When zinc-blende ZnS (F-43m) (+0.75% uniaxial strain along [111]) is calculated with DFT-PBEsol, the volume is 19.2 Å³ per atom. Experiment gives unstrained ZnS (F-43m) a volume of 19.84 Å³/atom (diffraction).

We ran PET-OMat-S (machine-learned potential) on GaN (biaxially strained by +1.6% in the (112̄0) plane) and found that its volume is 12.0 Å³ per atom. As measured, unstrained GaN (P63mc) has a volume of 11.52 Å³/atom (diffraction).

We ran DFT-PBEsol on NaCl-type YS and found that its volume is 20.3 Å³ per atom. In the lab, it shows a volume of 20.65 Å³/atom (diffraction).

We ran DFT-PBE on tetragonal ordered Sn₀.₅Si₀.₅O₂ (I4₁/a, No. 88) and found that its volume is 10.1 Å³ per atom.

We ran DFT (LDA) on Co2ZrSi2 (I4/mmm) and found that its volume is 12.9 Å³ per atom.

When 2H-AgGaO₂ is calculated with WC, the volume is 12.1 Å³ per atom. Experiment gives AgGaO2 (Pna21) a volume of 13.59 Å³/atom (293 K, diffraction).

We ran DFT-PBE on tetragonal InAl₂NAs₂ (I4̄m2, No. 119) (biaxially strained by -1% in the (001) plane) and found that its volume is 19.6 Å³ per atom.

When rock-salt MgSe (Fm3̄m, No. 225) is calculated with DFT (LDA), the volume is 19.6 Å³ per atom.

We ran DFT-PBEsol on tetragonal Na₂HI (P4/mmm, No. 123) and found that its volume is 27.0 Å³ per atom.

We ran rVV10 on trigonal SrZn₂P₂ (P3̄m1, No. 164) and found that its volume is 21.0 Å³ per atom.

We ran DFT-PBEsol on HfSiTe (P4/nmm) and found that its volume is 21.0 Å³ per atom. When it is measured, the volume is 21.84 Å³/atom (diffraction).

When orthorhombic TaVN₂ (Pmm2, No. 25) is calculated with r2SCAN+SOC, the volume is 9.7 Å³ per atom.